Li₃Al₂ (space group R3̄m), silicon substituting for aluminum (SiAl), substitution level 1/14 by DFT-LDA -> electronic density of states near the Fermi level (within about 0.4 eV) 0.178 states/eV per atom
L10 iron palladium, (110) slab, d_slab = 15.3 Å by DFT (PBE) -> electronic density of states near the Fermi level (within about 0.2 eV) 0.824 states/eV per atom, spin polarization ratio near the Fermi energy -63.88 %, maximum atom-resolved spin moment 3.123 μ_B
TiV₂MoO₁₀ (space group P4mm), chlorine substituting for oxygen (Cl_{O}) (next to 1 V), dopant: Cl, 5% by DFT (PBE) (remark: doubtful: the moment doesn't fit the electron count, so bands are partly filled on this k-mesh) -> calculated maximum gap around the Fermi energy 1.466 eV, calculated highest occupied to lowest unoccupied eigenvalue gap 0.000 eV
ordered Cd₀.₅Hg₀.₅ZnPBr₀.₂₅Cl₀.₇₅ (space group Fmm2) by DFT (PBEsol) -> crystallographic density D_x 5.048 g/cm^3, average nearest-neighbour interatomic distance 2.401 angstrom, lattice constant a 8.156 angstrom, unit cell dimension b 17.34 angstrom, unit-cell edge length c 11.14 angstrom, avg. distance from Br to its 2 NNs 2.614 angstrom
alumina, (0001) film, approximately 9 Å thick, with Sc on the outermost Al sites by optB88-vdW -> ionization potential (IP) 3.06 eV
dhcp aluminum, (0001) slab, d_slab = 4.7 Å by EAM (force field) -> surface energy per unit area 0.91 J/m^2 [experiment: Al (Fm-3m): mean surface energy 1.14 J/m² (at 23-32% of melting temperature, possibly oxidized surface, void annealing)]
bismuth telluride, neutral tellurium vacancy (VTe) (6-fold site) in a sheet, 35 atoms per supercell by DFT (PBEsol) -> ionization potential (IP) 4.69 eV
AlAs, (110) film, about 14 Å thick, with Sb for the outermost As by DFT (PBEsol) -> calculated VBM–CBM gap 0.20 eV
ThSbTe (space group P4/nmm), (100) surface, 8.8 Å film by r2SCAN meta-GGA -> average nearest-neighbour interatomic distance 3.142 angstrom, film thickness measured between the outermost atomic centers 7.069 angstrom, shortest nearest-neighbor distance 3.014 angstrom
TaW (space group Cmmm), (010) slab, d_slab = 13.8 Å by AM05 (remark: doubtful: it includes the strain energy of another functional's geometry) -> surface energy per unit area 3.02 J/m^2
YAlSi (space group Cmcm) by DFT (PBEsol) -> lattice constant a 3.979 angstrom, unit cell dimension b 10.19 angstrom, unit-cell edge length c 5.671 angstrom, crystallographic density D_x 4.158 g/cm^3, average nearest-neighbour interatomic distance 2.725 angstrom, shortest nearest-neighbor distance 2.643 angstrom [experiment: a = 3.995, b = 10.298, c = 5.708 Å (diffraction, on the paper's own axes)]
WMoN2 (space group P3m1) by PET-MAD-S 1.6 (machine-learned potential) -> B_0 242 GPa
MoS2, Sb substituting for S in a sheet, 12.5% Sb by DFT (PBE) -> total spin moment m_s of the cell 1 μ_B, maximum atom-resolved spin moment 0.172 μ_B
TiNbSi₄ (space group Pmma), (100) slab, d_slab = 7.1 Å by DFT (PBEsol) -> average nearest-neighbour interatomic distance 2.463 angstrom, film thickness measured between the outermost atomic centers 5.655 angstrom, shortest nearest-neighbor distance 2.361 angstrom
RbTlGa₂Se₂Te₂ (space group F222) by HSE06@PBE -> calculated VBM–CBM gap 1.90 eV
TiRuO₄ (space group Cmmm), (100) slab, d_slab = 12.9 Å by DFT (PBEsol) -> vacuum work function 5.81 eV